[BLYP] CsGeBr2Cl in Cm, (010) surface, 16.0 Å film: IP = 5.51 eV
[r²SCAN] orthorhombic SnSe in Pnma, orthorhombic, two-dimensional crystal, layer number N = 1: IP = 4.44 eV [measured: SnSe (orthorhombic (GeS-type, Pnma)): ionisation energy = 4.92 eV ((100) face, XPS secondary cut-off)]
[HSE06@PBE] ordered Hf0.5Zr0.5O2 in Pc, monoclinic, (0 1 0) slab, 5.0 Å thick: IP = 8.36 eV
[r²SCAN] corundum-type In2O3, (0001) slab, 7.3 Å thick: IP = 6.99 eV [measured: In2O3 (Ia-3): ionisation energy = 8.15 eV]
[HSE06@PBE] MoSTe in R3m, rhombohedral, two-dimensional crystal, layer number N = 1 (remark: doubtful): IP = 6.06 eV
[PBE] AlN, (11-20) film, about 8 Å thick, with Ga for the outermost Al: IP = 5.91 eV
[WC] wurtzite GaP in P63mc, (10-10) surface, 13.4 Å film: IP = 5.26 eV [measured: GaP (F-43m): ionisation energy = 6.05 eV]
[PBE] InGa2Al3Sb6 in C2, monoclinic, (1 0 0) slab, 20.0 Å thick: IP = 4.66 eV
[rev-vdW-DF2] Sc2O3 in C2/m, monoclinic, (1 0 0) slab, 22.5 Å thick: IP = 6.77 eV
[PBE] HfZr2S6 in P-3m1, trigonal, (11-20) slab, 7.0 Å thick: IP = 5.29 eV
[r2SCAN+D3(BJ)-ATM] chalcopyrite CdGeAs2 in I-42d, (110) surface, 4.2 Å film: IP = 5.55 eV
[WC] ferroelectric LiTaO3 in R3c, (11-20) surface, 5.1 Å film: IP = 6.21 eV
[PBE+D3(BJ)] In2GaP3 in Imm2, orthorhombic, (1 0 0) slab, 8.0 Å thick: IP = 5.09 eV
[PBEsol] MoS2, two-dimensional crystal, at an in-plane biaxial strain of -2.4%: IP = 5.89 eV
[PBEsol] Mg2CdO3 in I4/mmm, tetragonal, (1 1 0) slab, 4.4 Å thick: IP = 4.64 eV
[PBE] rock-salt CdS, (0 0 1) slab, 10.8 Å thick: IP = 5.19 eV [measured: CdS (P63mc): ionisation energy = 7.21 eV]
[PW91] ordered In0.5Ga0.5N, thin film exposing the (11-20) face, ~8 Å thick, indexed on the ordered crystal's axes, outermost In replaced by Bi: IP = 4.67 eV
[LDA] YAl2N3 in Cmc21, orthorhombic, (1 1 0) slab, 5.0 Å thick: IP = 3.76 eV
[HSEsol] MgZn2S3 in R3m, rhombohedral, (11-20) slab, 7.7 Å thick: IP = 7.00 eV
[PBEsol] 3C-SiC in F-43m, (110) surface, 9.2 Å film, hydrogen-capped: IP = 5.10 eV
[HSE06@PBE] BiSbI6 in P312, trigonal, two-dimensional crystal, 3-layer stack: IP = 6.45 eV
[WC] HfGeO4 in P2/c, monoclinic, (0 0 1) slab, 7.4 Å thick: IP = 5.53 eV
[r2SCAN+D3(BJ)] Cu2SO4 in Fddd, orthorhombic, two-dimensional crystal, layer number N = 1: IP = 5.42 eV
[HSEsol] PtS2 in P-3m1, sheet, 1 layer: IP = 7.07 eV
[HSE06@PBE] zinc-blende ZnS in F-43m, cubic, (1 1 0) slab, 13.3 Å thick: IP = 6.86 eV [measured: ionisation energy = 7.5 eV ((110) face, photoemission)]
[r²SCAN] tetragonal SnF2, (0 0 1) slab, 6.1 Å thick: IP = 6.03 eV
[PBE0@PBE] PbSnO2, two-dimensional crystal (remark: doubtful): IP = 5.37 eV
[PBE+D3] Mg2AsI in R3m, (11-20) surface, 4.5 Å film: IP = 5.31 eV
[PBEsol] Ga5AlN6 in P31m, (10-10) surface, 4.8 Å film: IP = 5.63 eV
[rev-vdW-DF2] WMo2S3Se3 in Cm, monoclinic, two-dimensional crystal, layer number N = 1 (remark: doubtful): IP = 5.41 eV
[PBE+D3(BJ)] Re3S4Cl in P-1, sheet, 2 layers: IP = 6.68 eV
[HSE06@PBE] Ge2PBr, neutral P_{Br} in a sheet, supercell of 32 atoms at an in-plane biaxial strain of +2% (remark: doubtful): IP = 5.62 eV